DFT results

Crystal & Space group & Case & expt. & Method & Remark & Result \\
\hline
VSn2 & I4/mcm & (101) surface plane, film thickness 10.3 Å & - & r²SCAN & - & surface formation energy 0.9 J m⁻² \\
Ta2MnRu3 & P4/mmm & - & - & PBEsol & - & mean atomic volume 15 A^3/atom \\
InAsS3 & - & sheet & - & mBEEF & - & theoretical largest energy gap near the Fermi level 1.409 eV; theoretical HOMO-LUMO gap 1.409 eV \\
Ru2Ni2Cu & P-3m1 & - & - & PBEsol & - & mean atomic volume 12 A^3/atom \\
MgAg2GeS4 & I-4 & (100) surface plane, film thickness 14.1 Å & - & HISS & - & theoretical E_g^dir 2.910 eV \\
TiCoGe & - & slab model of the (10-10) surface, roughly 10 angstroms thick, using the ordered phase's crystallographic axes & - & r²SCAN & - & theoretical bandgap 0.0 eV \\
SrCO3 & Ama2 & Ge substituting for C, 1 in 6 & - & r²SCAN & - & lattice parameter along the a axis 9.237 Å; lattice constant b 7.015 Å; unit-cell edge length c 4.503 Å; mean dopant-site bond length (CN = 3) 1.724 Å; atomic volume change ΔΩ/Ω_0 3.744 % \\
Sr2Pd & I4/mcm & (101) surface, 7.6 Å film & - & LDA & doubtful: the cell's symmetry or starting geometry may have kept it from a lower structure & work function Φ 1.8 eV \\
Sr2YTaO6 & P21/c & (010) surface, 5.9 Å film & - & MACE-MPA-0 (machine-learned potential) & - & surface formation energy 1.0 J m⁻² \\
ordered Mg0.25Cd0.125Zn0.625O & P3m1 & V(Cd)^{×} defect, simulation box of 64 atoms & - & r2SCAN-L & doubtful: the moment doesn't fit the electron count, so bands are partly filled on this k-mesh & total spin moment per cell 1.679 μB; largest single-site spin moment (m_max) 0.622 μB \\
chalcopyrite ZnSnAs2 & I-42d & - & band gap = 0.7 eV (polycrystal, thermal gap from Arrhenius slope of high-temperature conductivity) & r²SCAN & - & theoretical largest energy gap near the Fermi level 0.336 eV; theoretical HOMO-LUMO gap 0.336 eV \\
BeCdSSe & P3m1 & (11-20) surface plane, film thickness 5.7 Å & - & r2SCAN+rVV10 & - & electron affinity χ 3.5 eV \\
SnGe5 & P2_1/m & (010) surface plane, H-passivated thin film, t = 8.2 Å & - & HISS & - & theoretical bandgap 1.7 eV \\
SrY2O4 & Cmcm & Na(Sr) defect, with 16.7% sodium & undoped SrY2O4 (Pnma): band gap = 6.1 eV (vacuum-ultraviolet reflectance) & HSE06 & - & theoretical largest energy gap near the Fermi level 4.308 eV; theoretical HOMO-LUMO gap 0.000 eV; total spin moment per cell 1 μB; largest single-site spin moment (m_max) 0.148 μB \\
HfRuFeGa & F-43m & (110) surface plane, film thickness 4.3 Å & - & HISS & - & work function Φ 3.8 eV \\
MgCd2S3 & Cmc21 & (100) surface, 18.4 Å film & - & HSEsol+SOC & - & theoretical bandgap 3.0 eV \\
Ti2Nb5Mo & I4/mmm & Hf(Nb) defect (14-fold site), 1 of 20 replaced & - & r2SCAN+SOC & - & density of states within about 0.4 eV of the Fermi energy 1.383 states/eV per atom \\
Y6Ga2Al & P-62m & - & - & r²SCAN & - & density of states within about 0.2 eV of the Fermi energy 1.266 states/eV per atom \\
ordered Bi2S2.5Se0.5 & C2/m & - & - & PBEsol+D3 & doubtful & average electron effective mass 0.19 m_e \\
Sr2CaLaIr & P4/mmm & Mn(Ir) defect, 1 of 6 replaced & - & vdW-DF-C09 & - & density of states within about 0.4 eV of the Fermi energy 0.813 states/eV per atom; spin polarisation near the Fermi level -7.06 %; total spin moment per cell 2.886 μB; largest single-site spin moment (m_max) 3.424 μB \\
Nb2GaN & P6_3/mmc & (11-20) surface plane, film thickness 7.8 Å & - & HSEsol & doubtful: it includes the strain energy of another functional's geometry & surface formation energy 2.2 J m⁻² \\
ZnV2O4 & I4_1/amd & Mn(V) defect, 1 of 8 replaced & - & r²SCAN & doubtful: the run may have ended in a false, metastable or unconverged electronic or spin state & substitutional energy 1.2 eV \\
CsNaCd2Sb2 & P-3m1 & Ge substituting for Sb, 1 in 8 & - & HSEsol & - & density of states within about 0.4 eV of the Fermi energy 0.217 states/eV per atom \\
YAg8Al4 & C2/m & Zn(Al) defect, 1 of 8 replaced & - & r²SCAN & - & density of states within about 0.4 eV of the Fermi energy 0.331 states/eV per atom \\
Pd4Cu5 & I4/mmm & (110) surface, 17.0 Å film & - & PBEsol & - & density of states within about 0.2 eV of the Fermi energy 0.597 states/eV per atom \\
LaYAgZn & P4mm & V(Y)^{×} defect, simulation box of 32 atoms & - & r²SCAN & - & average outward breathing displacement of the defect's nearest neighbours -0.163 Å; largest atomic shift in the host crystal 0.705 Å \\
BaSrPt2Ga2 & P-3m1 & K substituting for Ba, 1 in 4 & - & r2SCAN+SOC & - & density of states within about 0.4 eV of the Fermi energy 0.592 states/eV per atom \\
BiNbO4 & Cmc2_1 & (110) surface plane, film thickness 3.8 Å & - & r²SCAN & - & surface formation energy 0.4 J m⁻² \\
YGe & Pnma & (100) surface plane, film thickness 7.9 Å & bulk YGe (Cmcm): band gap = 0 eV (metallic, no gap) & HSEsol & - & theoretical bandgap 0.0 eV \\
Ba3RuFe2O9 & P-3m1 & - & - & r²SCAN & - & lattice parameter along the a axis 5.640 Å; unit-cell edge length c 6.921 Å; ρ_calc 6.696 g/cm^3; mean NN distance 2.142 Å; average distance between Ba and its 12 nearest neighbours 2.822 Å \\
TaAl6 & - & slab model of the (101) surface, around 8 Å thick, {771} surface in the parent cubic setting, substitutional In on the outermost Al sites & - & PBEsol & - & density of states within about 0.2 eV of the Fermi energy 0.536 states/eV per atom \\
TiNb3C2N2 & I4/mmm & Sb(Nb) defect (next to 2 C and 4 N), 1 of 12 replaced & - & HSE06 & - & substitutional energy 6.2 eV \\